Simulation summary

Na2YAuCl6 (Fm-3m); WC; calculated smallest direct gap: 2.647 eV
Be2 Cl1 N2 Y1 (P-6m2), at the lattice parameters of Be2ScN2Cl; GW (G₀W₀@LDA); calculated smallest direct gap: 3.082 eV
monoclinic Ga2S3; PBE0@PBE; calculated smallest direct gap: 3.463 eV; vs experimental value: band gap = 3.2 eV
ordered BiScSe1.5Te1.5 (Cm), external pressure of 3 GPa; DFT (LDA) (remark: doubtful: the gap is so narrow that the bands may be crossed or inverted); calculated smallest direct gap: 0.182 eV
Al2 Ga1 N3 (P3m1); HSE06@PBE; calculated smallest direct gap: 4.338 eV; vs experimental value: Al2 Ga1 N3 (alloy, P63mc): band gap = 4.87 eV (film, optical transmittance and reflectance)
ordered Na0.5Li0.5Ta0.5Nb0.5O3 (R3), +3.6% strain along [0001], no Poisson relaxation; HSE06@PBE; calculated smallest direct gap: 6.236 eV
ordered Mg0.5Zn0.5O (Pmn21); PW91; calculated smallest direct gap: 1.674 eV; vs experimental value: Mg0.5Zn0.5O (alloy, P63mc): band gap = 4.5 eV (film)
CdI2-type MgI2, (0001) in-plane biaxial strain of -1.2%; GW (G₀W₀@PBE); calculated smallest direct gap: 5.354 eV
ordered Ge0.625Si0.375 (R3m), +0.75% uniaxial strain parallel to [0001]; B3PW91; calculated smallest direct gap: 1.816 eV
GeO2 (I41/amd), on the lattice of TiO2; GW (G₀W₀@PBEsol); calculated smallest direct gap: 3.747 eV; vs experimental value: unstrained GeO2 (rutile, P42/mnm): band gap = 4.68 eV (10 K, optical absorption)
CaGe2SiS5 (Cm); HSE06@PBE; calculated smallest direct gap: 1.793 eV
Bi1 Sb3 Se2 Te4, nanosheet, uniaxial ΔL/L_0 = +0.8% along the in-plane direction orthogonal to a shortest lattice vector; DFT (PBE); calculated smallest direct gap: 0.962 eV
Al2InGaSe6 (R3); DFT (r2SCAN); calculated smallest direct gap: 1.086 eV
Ga1 In1 O3 (R3c); DFT (PBE); calculated smallest direct gap: 1.567 eV; vs experimental value: Ga1 In1 O3 (β-Ga2O3 type, C2/m): band gap = 3.3 eV (approximate)
ordered Sn0.5Si0.5C (I-42d); GW (G₀W₀@PBE); calculated smallest direct gap: 1.886 eV
Al2 Ga1 O6 Sc1 (R3); B3LYP; calculated smallest direct gap: 6.700 eV
t-Se, (0001) in-plane biaxial strain of -1.6%; LDA (VWN); calculated smallest direct gap: 0.249 eV; vs experimental value: unstrained Se (P3221): smallest direct gap = 1.95 eV (at an unstated temperature)
ordered Ga1.5Al0.5O3 (R3); PBE+D3(BJ); calculated smallest direct gap: 3.178 eV; vs experimental value: Ga1.5Al0.5O3 (alloy, monoclinic beta, C2/m): band gap = 5.15 eV (film, XPS energy loss onset)
ordered AlP0.5As0.5 (R3m), +4.5% biaxial strain in (0001), no Poisson relaxation; HSE06@PBE; calculated smallest direct gap: 2.227 eV
Ca1 Hf1 O6 Pb1 Zr1 (I-4), at the lattice parameters of SrPbZrHfO6; DFT (PBE); calculated smallest direct gap: 3.331 eV
Ca1 Cd1 F4 (P4/mmm); HSE06@PBE; calculated smallest direct gap: 6.298 eV
Li3ScF2Cl4 (I4/mmm); PBE0; calculated smallest direct gap: 6.830 eV
F12 Ga1 Rb4 V1 (P-3m1); hybrid DFT (HSE06); calculated smallest direct gap: 2.838 eV
B2 N1 P1, nanosheet, in-plane ε_xx = ε_yy = +1.5%; HSE03; calculated smallest direct gap: 2.707 eV